Simulation summary

At the DFT-r2SCAN level, Cu1 F4 Mn1 [#140] shows an enthalpy of formation of -2.37 eV/atom.

According to DFT-r2SCAN, Cu1 Ga4 Pt2 [#123] has a density ρ of 11.17 g/cm^3, an atomisation energy per atom of 4.26 eV/atom and a DOS(EF) of 0.341 per eV per atom.

According to DFT-r2SCAN, O4 Sn1 W1 [#5] has a calculated smallest direct band-gap energy Eg,dir of 2.74 eV. In the lab, O4 Sn1 W1 (β (cubic), P213) shows a band gap of 2.7 eV (direct, approximate).

At the DFT-HSE06 level, Ba1 Be1 F1 O4 P1 [#9] shows a calculated Eg of 8.12 eV.

At the DFT-r2SCAN level, Se1 Si1 Zr1 [#129] shows a volume per atom of 18.9 Å3/atom. Experimentally, Se1 Si1 Zr1 (P4/nmm) has a volume of 18.30 Å³/atom (diffraction).

At the DFT-HSE06 level, Li4NCl [R-3m] shows a calculated smallest direct band-gap energy Eg,dir of 3.04 eV.

At the DFT-r2SCAN level, trirutile-type Li2GeF6 shows a density ρ of 3.66 g/cm^3 and an atomisation energy per atom of 4.34 eV/atom.

At the DFT-r2SCAN level, Co1 Re1 Si1 [#63] shows an enthalpy of formation of -0.28 eV/atom.

According to DFT-r2SCAN, H2 O2 Zn1 [#36] has a volume per atom of 8.4 Å3/atom. When H2 O2 Zn1 (P212121) is measured, the volume is 10.65 Å³/atom (50 K, diffraction).

At the r²SCAN+U level, Fe1 Mn2 O6 [#1] (remark: the magnetic order is undecided) shows a maximum local magnetic moment of 3.88 μB, a magnetization of 0.55 T and a min(E_non-FM) − EFM of -7.2 meV per magnetic atom.

According to r²SCAN+rVV10, Be1 Mn1 Se2 [#122] has a density ρ of 4.50 g/cm^3, an energy above the convex hull of competing phases of 39 meV/atom and an atomisation energy per atom of 4.09 eV/atom.

At the DFT-HSE06 level, Al1 Cu4 F15 K4 [#6] shows a maximum local magnetic moment of 0.82 μB, a magnetization of 0.00 T and a min(E_non-FM) − EFM of -36 meV per magnetic atom.

According to DFT-r2SCAN, Ge4 Mn3 Na1 O12 [#204] has an enthalpy of formation of -1.82 eV/atom.

At the r²SCAN+rVV10 level, Bi1 Eu1 Sn1 [#141] shows an enthalpy of formation of -0.68 eV/atom.

At the DFT-r2SCAN level, Mn1 Ni1 Se2 [#166] shows a density ρ of 6.29 g/cm^3, an energy above the convex hull of competing phases of 44 meV/atom, an atomisation energy per atom of 3.83 eV/atom and a DOS(EF) of 0.03 per eV per atom.

At the DFT-r2SCAN level, F6 Nb1 Sc1 [#225] shows a net magnetization of 0.00 μB/atom.

At the DFT-r2SCAN level, ordered Hf0.5Ti0.5O2 [#13] shows a calculated Eg of 3.31 eV. Experimentally, Hf0.5Ti0.5O2 (orthorhombic, Pbcn) has an optical gap of 3.42 eV (film, annealed, indirect allowed transition, XPS Hf:Ti 0.38:0.62, optical absorption).

According to DFT-PBE, B2 Pb1 S4 [#9] has a volume per atom of 21.3 Å3/atom.

According to the RPA on formation and cohesion (on PBEsol's orbitals), cubic perovskite CsCaBr3 [#221] has a RPA formation energy of -2.26 eV/atom and an atomisation energy per atom within the random phase approximation (RPA) of 3.30 eV/atom.

According to DFT-PBE, CrSn2 [C2/c] (no spin) has a volume per atom of 19.6 Å3/atom. In the lab, CrSn2 (Fddd) shows a volume of 19.60 Å³/atom (diffraction).

At the r²SCAN0 level, Be1 F7 Si1 Tl1 [#156] shows a net magnetization of 0.00 μB/atom.

According to DFT-HSE06, Ag3 F3 O3 W1 [#146] has a calculated Eg of 3.20 eV.

According to DFT-r2SCAN, Pb1 Pd1 Pt8 [#139] has an enthalpy of formation of -0.06 eV/atom.

According to DFT-r2SCAN, F6 Sc1 Tl1 [#148] has a calculated Eg of 4.73 eV.

At the the Bethe-Salpeter equation (on r²SCAN's bands) level, Br3 Lu1 [#148] (gap: HSE06) shows a BSE binding energy of the lowest singlet exciton of 1.265 eV, an E(first bright exciton) − E(S1) of 216 meV, a total oscillator strength of the first bright excitonic transition of 0.25 per nm³, a polarization-maximized oscillator strength of the lowest bright excitonic transition of 0.4 per nm³ and a singlet–triplet exchange splitting of the lowest exciton of 74.2 meV.

According to r²SCAN+rVV10, Lu2TeO6 [P21212] has a volume per atom of 13.0 Å3/atom.

At the DFT-HSE06 level, Bi1 La1 O2 Te1 [#63] shows a calculated Eg of 1.64 eV.

At the DFT-PBE level, Ge3 W5 [#140] shows a net magnetization of 0.00 μB/atom.

At the DFT-r2SCAN level, Fe2 Si3 Y3 [#63] shows an enthalpy of formation of -0.64 eV/atom.

At the DFT-r2SCAN level, Al3 B4 Be2 [#164] shows an enthalpy of formation of 0.14 eV/atom.

According to r²SCAN+U, F3 Li1 Mn3 O2 [#115] has a volume per atom of 12.1 Å3/atom.

At the r²SCAN+U level, Fe1 Mn1 O6 Sb1 [#149] shows an enthalpy of formation of -1.68 eV/atom.